{"formula": "tetragonal NbCuAl", "sg": "#129", "xc": "DFT-PBEsol", "lowest optical phonon frequency at Γ (imaginary shown as negative) [cm⁻¹]": 102.1}
{"formula": "cubic Ti3Ga", "sg": "#223", "xc": "DFT-HSE06", "formation energy [eV atom⁻¹]": -0.29}
{"formula": "RbScTe2", "sg": "P-3m1", "xc": "PET-OMAD-S (machine-learned potential)", "Hill shear modulus [GPa]": 18.61, "aggregate Young's modulus Y (VRH) [GPa]": 46.62, "C11 [GPa]": 53.47, "C12 [GPa]": 18.30, "C13 [GPa]": 18.77, "C33 [GPa]": 65.01}
{"formula": "trigonal LaPtAsO6", "sg": "#149", "xc": "DFT-r2SCAN", "mean atomic volume [Å³ per atom]": 13.0}
{"formula": "hexagonal Mg6RuIn2", "sg": "#189", "xc": "DFT-r2SCAN", "near-Fermi-level density of states (DOS, window half-width ≈ 0.2 eV) [states/eV per atom]": 0.492}
{"formula": "monoclinic CsTlIn2Cl4", "sg": "#10", "xc": "DFT-PBEsol", "calculated bandgap energy [eV]": 2.06}
{"formula": "YScAg2S4", "sg": "Cmm2", "xc": "HSE12s", "m_h* (harmonic average over directions) [m_e]": 0.574, "Hill shear modulus [GPa]": 35.40, "aggregate Young's modulus Y (VRH) [GPa]": 91.36, "highest Γ-point phonon frequency of the simulation cell [cm⁻¹]": 321.1, "mixing enthalpy with respect to P-421m YAgS2 and P-421m ScAgS2 [meV per atom]": 4.809, "Hill-averaged Poisson ratio": 0.290}
{"formula": "stannite Cu2ZnSiS4", "sg": "I-42m", "xc": "DFT-PBEsol", "Debye characteristic temperature from elastic data [K]": 386.7}
{"formula": "TiNb2CN2", "sg": "I4/mmm", "xc": "DFT-r2SCAN", "near-Fermi-level density of states (DOS, window half-width ≈ 0.2 eV) [states/eV per atom]": 0.332}
{"formula": "trigonal Mg2Ti4CN", "sg": "#164", "xc": "DFT-r2SCAN", "mean atomic volume [Å³ per atom]": 15.0}
{"formula": "rhombohedral lanthanum scandate (LaScO3)", "sg": "#161", "xc": "DFT-PBEsol", "formation energy [eV atom⁻¹]": -3.59}
{"formula": "monoclinic C2F6S", "sg": "#11", "case": "1 GPa", "xc": "r2SCAN+D3(BJ)", "lattice parameter along the a axis [Å]": 5.480, "cell length b [Å]": 6.993, "unit cell dimension c [Å]": 6.041, "volumetric mass density [g/cm³]": 2.508, "average nearest-neighbour interatomic distance [Å]": 1.440, "shortest bond length from F to its first coordination sphere [Å]": 1.348}
{"formula": "SrSn4Se5", "sg": "Immm", "case": "-2% uniaxial strain along [010]", "xc": "DFT-HSE06", "calculated minimum direct energy gap [eV]": 0.449}
{"formula": "orthorhombic Ga2Al2N3Sb", "sg": "#35", "xc": "PET-OMat-S (machine-learned potential)", "lowest optical phonon frequency at Γ (imaginary shown as negative) [cm⁻¹]": 113.5}
{"formula": "MgCd2S2Te", "sg": "P3m1", "xc": "DSH", "calculated minimum direct energy gap [eV]": 1.468}
{"formula": "LuSbO4", "sg": "I41/a", "xc": "DFT-PBEsol", "CBM effective mass [m_e]": 0.33}
{"formula": "hexagonal ZrP", "sg": "P63/mmc", "xc": "SCAN", "mean atomic volume [Å³ per atom]": 18.6, "experimental value": "ZrP (Fm-3m): volume 18.30 Å³/atom (diffraction)"}
{"formula": "monoclinic KAgZnS2", "sg": "#13", "case": "keeping the KAgCdS2 lattice", "xc": "DFT-HSE06", "calculated bandgap energy [eV]": 2.93}
{"formula": "chalcopyrite-type CuPN2", "case": "ε_[001] = -1.2%, uniaxial", "xc": "DFT (LDA)", "strain energy per atom [meV per atom]": 0.989, "uniaxial stress (tension positive) [GPa]": -2.782}
{"formula": "trigonal CuAu2NiIn", "sg": "#156", "xc": "BEEF-vdW", "formation energy [eV atom⁻¹]": 0.14}
{"formula": "rhombohedral BaS2O6", "sg": "#146", "case": "keeping the CaS2O6 lattice", "xc": "DD-r2SCANH+SOC", "calculated bandgap energy [eV]": 9.77}
{"formula": "orthorhombic ordered PbGe0.5Sn0.5", "sg": "#25", "xc": "DFT-PBEsol", "mean atomic volume [Å³ per atom]": 34.8}
{"formula": "LaScSi", "sg": "I4/mmm", "xc": "PET-OMAD-S (machine-learned potential)", "formation energy [eV atom⁻¹]": -0.61}
{"formula": "NbNi", "sg": "P4/mmm", "xc": "DFT-r2SCAN", "near-Fermi-level density of states (DOS, window half-width ≈ 0.2 eV) [states/eV per atom]": 0.883, "Fermi velocity averaged over the Fermi surface [10⁵ m/s]": 4.545}
{"formula": "hexagonal YRuAl", "sg": "#187", "xc": "DFT-r2SCAN", "bulk resistivity × MFP, basal plane [10⁻¹⁶ Ω m²]": 9.026, "c-axis resistivity–mean free path product [10⁻¹⁶ Ω m²]": 25.32}
{"formula": "tetragonal LiLa2CuO2S2", "sg": "#115", "case": "-0.8% (100) biaxial strain", "xc": "DFT-r2SCAN", "lowest optical phonon frequency at Γ (imaginary shown as negative) [cm⁻¹]": 72.11, "mean high-frequency relative permittivity": 5.796, "polarization-averaged long-wavelength refractive index": 2.408}
{"formula": "cubic magnesium hexafluorosilicate (MgSiF6)", "sg": "#225", "xc": "DFT-PBEsol", "lowest optical phonon frequency at Γ (imaginary shown as negative) [cm⁻¹]": -45.55, "mean high-frequency relative permittivity": 1.874, "polarization-averaged long-wavelength refractive index": 1.369, "birefringence Δn (n_e − n_o)": 0.000}
{"formula": "orthorhombic Ca2SnSe2S2", "sg": "#55", "xc": "DFT-PBEsol", "polycrystalline transverse sound velocity [km/s]": 2.622, "Debye characteristic temperature from elastic data [K]": 301.9}
{"formula": "cubic MnCu4In", "sg": "#216", "xc": "DFT (LDA)", "near-Fermi-level density of states (DOS, window half-width ≈ 0.2 eV) [states/eV per atom]": 0.315, "spin polarisation near the Fermi level [%]": 38.28, "maximum local spin moment [μB]": 3.701, "experimental value": "MnCu4In (P63mc): ordered moment 4.5 μB (for Mn, at 22 K, by neutron diffraction)"}
{"formula": "Rb2AuCuS2", "sg": "C2/m", "xc": "DFT-HSE06", "calculated bandgap energy [eV]": 2.46}
{"formula": "cubic beryllium telluride (BeTe)", "sg": "#216", "case": "ε_[001] = -0.75%, uniaxial", "xc": "DFT-r2SCAN", "mean atomic volume [Å³ per atom]": 22.6}
{"formula": "cubic MnRuRhGe", "sg": "#216", "xc": "DFT-PBEsol", "Debye characteristic temperature from elastic data [K]": 435.0}